DFT (PBEsol) run on Zr2HfN3 (C2/m, no. 12), under +2.25% shear between [100] and [010] finished: mean distance to the closest neighbouring atom = 2.239 Å, distance from hafnium to the closest atom in its first coordination shell = 2.224 Å, distance from hafnium to the furthest atom in its first coordination sphere = 2.257 Å
r²SCAN+rVV10 run on Sn2Ge2SeTe3 (Pm) finished: b = 4.194 Å, cell length c = 11.86 Å, calculated density = 6.011 g/cc, mean distance to the closest neighbouring atom = 2.724 Å, conventional unit cell angle β = 90.69 deg, distance from selenium to the closest atom in its first coordination shell = 2.512 Å
PBE+U run on LuNi2F8 (I-42m) finished: net magnetization = 0.46 μB/atom
DFT (PBE) run on AlGaNiPd (P4mm, no. 99) (remark: doubtful: it includes the strain energy of another functional's geometry) finished: E_form = -0.59 eV/atom
HSE06@PBE run on ZnNaHBr2 (Pmmm, no. 47), at 5 GPa finished: calculated lowest direct band-gap energy E_dir = 3.441 eV
DFT (PBE) run on ordered ZnS0.5Te0.5 (P3m1, no. 156) finished: average volume per atom = 24.6 A^3/atom
DFT (PBE) run on Mn4La3Si6 (P-3m1, no. 164) finished: average volume per atom = 20.0 A^3/atom
DFT (PBEsol) run on NiPtFeMn (Pmmm, no. 47) (remark: not the ground state) finished: electronic DOS in a window of about ±0.2 eV centered on the Fermi energy = 1.152 states/eV per atom, Fermi-surface average of vF = 2.895 10⁵ m/s, spin polarization near the Fermi level = 27.19 %, maximum local spin moment = 2.630 Bohr magnetons
DFT (PBEsol) run on TaSiGe2 (P-4m2, no. 115) finished: average volume per atom = 23.0 A^3/atom
DFT (PBEsol) run on ferroelectric LiNbO3 (R3c), +2% uniaxial strain along [11-20], other dimensions held finished: calculated lowest direct band-gap energy E_dir = 3.396 eV; vs expt.: unstrained LiNbO3 (R3c): smallest direct gap 4.3 eV (single crystal, 298 K, direct transition)
DFT (PBE) run on PbCd3Se4 (Pm-3m, no. 221), using the BaCd3Se4 cell parameters finished: electronic DOS in a window of about ±0.2 eV centered on the Fermi energy = 0.171 states/eV per atom
r2SCAN meta-GGA run on LaB6 (lanthanum hexaboride) (Pm-3m, no. 221) finished: lowest Γ-point phonon frequency excluding acoustic modes (imaginary reported as negative) = 191.1 cm^-1
HSE03 run on WMoSe4, sheet, +1% biaxial strain in its plane finished: ionization potential = 5.54 eV
DFT-LDA run on SnCdCa (P-62m, no. 189), under +1.12% shear between [11-20] and [1-100] finished: mean distance to the closest neighbouring atom = 2.961 Å, distance from tin to the closest atom in its first coordination shell = 2.835 Å, distance from tin to the furthest atom in its first coordination sphere = 3.189 Å
DFT (PBE) run on Bi3AlSc2 (P-6m2, no. 187) finished: E_form = -0.29 eV/atom
DFT (PBE) run on PbY2ZrO6 (I-42m) (remark: doubtful) finished: electron band mass = 1.50 m0
MEAM (force field) run on MnFe2 (C2/m), -2.4% uniaxial strain along [001] (remark: doubtful) finished: average volume per atom = 11.9 A^3/atom
SCAN run on NiCo2Ge (Fm-3m) finished: electronic DOS in a window of about ±0.2 eV centered on the Fermi energy = 0.727 states/eV per atom, Fermi-surface average of vF = 3.320 10⁵ m/s, spin polarization near the Fermi level = -51.95 %, maximum local spin moment = 1.387 Bohr magnetons
DFT (PBEsol) run on alpha-copper(I) gallium oxide finished: calculated density = 6.271 g/cc, mean distance to the closest neighbouring atom = 1.882 Å, lattice parameter along the a axis = 2.974 Å, cell length c = 17.14 Å, mean distance between the gallium site and the 4 closest atoms = 1.993 Å; vs expt.: density 6.034 g/cm³ (X-ray), a = 2.977, c = 17.171 Å (delafossite)
PET-OMat-S (machine-learned potential) run on Pt3AgB (P6/mmm, no. 191) finished: elastic stiffness c11 = 266.0 GPa, elastic stiffness c12 = 152.2 GPa, elastic stiffness c13 = 99.33 GPa, elastic stiffness c33 = 400.4 GPa, elastic stiffness c44 = -6.00 GPa
MACE-MPA-0 (machine-learned potential) run on SrZn13 (Fm-3c), -1% biaxial strain in the (001) plane finished: average volume per atom = 16.4 A^3/atom; vs expt.: unstrained SrZn13 (Fm-3c): volume 16.37 Å³/atom (diffraction)
DFT-LDA run on ordered Sc0.5Al0.5N (P3m1, no. 156), using the GaAlN2 cell parameters (remark: without LO-TO splitting) finished: highest Γ-point phonon frequency = 788 cm^-1
HSE06 hybrid DFT run on PbS (Fm-3m), on the lattice of PbSe finished: calculated band gap Eg = 1.17 eV; vs expt.: unstrained PbS (Fm-3m): band gap 0.41 eV (powder, diffuse reflectance)
GFN1-xTB (tight binding) run on AlTi6N7 (C2/m, no. 12) finished: average volume per atom = 8.6 A^3/atom
DFT (PBEsol) run on ordered Sn0.25Ge0.375Si0.375 (Cm, no. 8) (remark: doubtful: the gap is so narrow that the bands may be crossed or inverted) finished: calculated lowest direct band-gap energy E_dir = 0.155 eV
SevenNet-l3i5 (machine-learned potential) run on Ni2RuPtSi4 (Pm, no. 6) finished: lowest Γ-point phonon frequency excluding acoustic modes (imaginary reported as negative) = 88.13 cm^-1
HSE06@PBE run on Ba3SnS5 (I4/mcm), +3% biaxial strain in the (001) plane, other dimensions held finished: calculated lowest direct band-gap energy E_dir = 2.716 eV
PBEsol0 run on SiC2 (P-3m1), +1% biaxial strain in the (0001) plane finished: calculated lowest direct band-gap energy E_dir = 3.861 eV
optB88-vdW run on ordered W0.5Mo0.5Se0.75Te1.25 (Pm, no. 6) (remark: doubtful: it includes the strain energy of another functional's geometry) finished: E_form = -0.24 eV/atom
rev-vdW-DF2 run on rutile WO2 (P42/mnm) finished: incompressibility = 300 GPa
r2SCAN meta-GGA run on Ru5Nb4Ti (P4/mmm, no. 123), under +3.6% shear between [001] and [100] finished: electronic DOS in a window of about ±0.2 eV centered on the Fermi energy = 0.940 states/eV per atom, ΔE vs. the undeformed cell = 3.537 meV per atom, shear stress = 2.119 GPa
r2SCAN meta-GGA run on V4Ni3MgO12 (C2/m, no. 12) finished: net magnetization = 0.11 μB/atom